First-principles data

HSE06+D3(BJ) predicts that ScFClI [R3m] has a V/N of 21.0 A^3/atom.
In experiments on unstrained GeO2 (P42/mnm), the volume is 9.26 Å³/atom (diffraction). LDA predicts that rutile GeO2 (+2% uniaxial strain along [110]) has a V/N of 9.3 A^3/atom.